DFT results

According to HSE06 hybrid DFT, ordered CdSn0.5Si0.5P2 (space group #82) has a calculated lowest direct bandgap of 2.03 eV and a calculated energy gap including spin-orbit interaction of 2.02 eV.
According to r²SCAN+U, AlMoO4 (space group #65) has a modulus of rigidity of 130 GPa and a Young's modulus of elasticity of 331 GPa.
At the r2SCAN meta-GGA level, Bi4RhGe5O18 (space group #6) (remark: the magnetic order is undecided) shows a largest atom-resolved magnetic moment of 0.47 μ_B, a μ0M of 0.03 T and an energy by which FM order is favored over the best competing order of 0.0 meV per magnetic atom.
At the r2SCAN meta-GGA level, Bi3TaO7 (space group P-1) shows a calculated density of 9.30 g/cc, an energy relative to the most stable decomposition products of -3 meV per atom and a cohesive energy of 5.07 eV per atom. Experimentally, Bi3TaO7 (phase not stated) has a density of 9.327 g/cm³ (from XRD lattice parameters).
According to r2SCAN meta-GGA, IrPS (space group #198) has a volume per atom of 15.2 Å³ per atom.
At the r²SCAN+rVV10 level, LuGaO3 (space group #185) shows a bulk modulus B0 of 189 GPa.
At the HSE06 hybrid DFT level, AgCd3GaS5 (space group #1) shows a calculated lowest direct bandgap of 2.12 eV and a calculated energy gap including spin-orbit interaction of 2.11 eV.
According to r2SCAN meta-GGA, Fe2Be3B (space group P63/mmc) (elements: metals) has a minimum anti-site pair energy of 0.13 eV.
According to r²SCAN+rVV10, the hexagonal tripotassium bismuthide(10-10) surface (space group #194) (remark: may be polar) has a surface energy σ of 0.42 J/m2.
At the r2SCAN meta-GGA level, HfTi4Bi4 (space group #87) shows a largest atom-resolved magnetic moment of 0.88 μ_B, a μ0M of 0.24 T, an absolute DOS spin polarization at EF of 38 % and an energy by which FM order is favored over the best competing order of 7 meV per magnetic atom.
According to r2SCAN meta-GGA, sulvanite (Cu3VS4) has an ε_elec from r2SCAN of 6.84.
According to r2SCAN meta-GGA, Ta2Cr2C3 (space group C2/m) has a modulus of rigidity of 156 GPa and a Young's modulus of elasticity of 379 GPa.
According to r2SCAN meta-GGA, cubic dimagnesium silicide has a ΔHf of -0.20 eV per atom. Measurements on it find a formation enthalpy of -67 kJ/mol.
According to r2SCAN meta-GGA, silicon hexaboride (space group #166) has a calculated E_gap of 0.00 eV. Measurements on SiB6 (Pnnm) find a band gap of 0.5 eV (approximate).
At the r2SCAN meta-GGA level, the (10-10) surface of K3CuS2 (space group R-3c) shows a surface energy σ of 0.37 J/m2.
At the r2SCAN meta-GGA level, Mg7SiN6 (space group #72) shows a bulk modulus B0 of 130 GPa.
At the r²SCAN+rVV10 level, SnSe3 (space group #11) shows an elongation of the Wulff shape of 1.32, a flatness of the equilibrium crystal habit of 1.091, an area fraction of the dominant facet family in the Wulff shape of 23 %, a surface energy weighted by Wulff facet area fractions of 0.27 J/m2, a formation energy of a 5-nanometer particle of -0.119 eV per atom and a Wulff crystal sphericity of 0.91.
According to r2SCAN meta-GGA, the Ti5GaSb2(101) surface (space group #140) has a r²SCAN adsorption energy E_ads of molecularly adsorbed H2O of -1.22 eV.
At the r2SCAN meta-GGA level, LuAsTe (space group #62) shows an elongation of the Wulff shape of 1, a flatness of the equilibrium crystal habit of 3.036, an area fraction of the dominant facet family in the Wulff shape of 58 %, a surface energy weighted by Wulff facet area fractions of 0.32 J/m2, a formation energy of a 5-nanometer particle of -1.101 eV per atom and a Wulff crystal sphericity of 0.72.
At the r2SCAN meta-GGA level, FeRh36Sn23 (space group R3) shows a calculated density of 10.17 g/cc, an energy relative to the most stable decomposition products of 87 meV per atom, a cohesive energy of 4.92 eV per atom and a D(EF) of 0.30 per eV per atom.
At the r2SCAN meta-GGA level, the Rb4OI2(107) surface (space group #139) (remark: may be polar) shows a surface energy σ of 0.18 J/m2.
According to r2SCAN meta-GGA, olivine-type Mg2SiSe4 has a calculated density of 3.97 g/cc, an energy relative to the most stable decomposition products of -18 meV per atom and a cohesive energy of 3.69 eV per atom.
According to r2SCAN meta-GGA, the AuCu3-type LaPd3(110) surface has an electron work function of 3.58 eV.
According to an optimally tuned hybrid (PBE-based), Sc2TiO5 (space group #36) has a calculated difference between the minimum direct gap and the fundamental gap with the optimally tuned hybrid functional of 0.04 eV, a tuned fraction of short-range exact exchange of 25.0 % and a spread of the WF selected for tuning of 1.09 Å².
At the r2SCAN meta-GGA level, Sc4Se2S3 (space group #12) shows a modulus of rigidity of 50 GPa and a Young's modulus of elasticity of 123 GPa.
According to r²SCAN, against HSE06's band edges, an interstitial hydrogen atom (H_i) in AgCuHgSnTe4 (space group #82) has a formation energy of interstitial H⁺ with the Fermi level at the valence band maximum of 1.23 eV.
At the RPBE level, YMgZn (space group P-62m) (remark: +1.80 eV on another face) shows a RPBE adsorption energy of H relative to that of N of 0.88 eV.
At the r2SCAN meta-GGA level, Lu4Ti3O12 (space group #2) shows a modulus of rigidity of 93 GPa and a Young's modulus of elasticity of 239 GPa.
According to the study of adsorption in HSE06 (starting from r²SCAN's structures), the zinc metagermanate ilmenite(0001) surface (slab: large) has a H2O adsorption energy (HSE06) of -0.66 eV, a NH3 adsorption energy (HSE06) of -0.93 eV and a ΔEad(H2O) − ΔEad(NH3) from hybrid DFT (HSE06) of 0.27 eV.
According to r2SCAN meta-GGA, a neutral Sb vacancy in LaAuSb2 (space group P4/nmm) has a total magnetic moment difference (cell with one vacancy minus perfect cell) of 0.00 μ_B.
At the r2SCAN meta-GGA level, Sc6TeSe3 (space group P21/m) (remark: the magnetic order is undecided) shows a total magnetic moment per atom of 0.08 Bohr magnetons per atom.
According to HSE06 hybrid DFT, MgZnSeS (space group R3m) has a calculated lowest direct bandgap of 3.04 eV.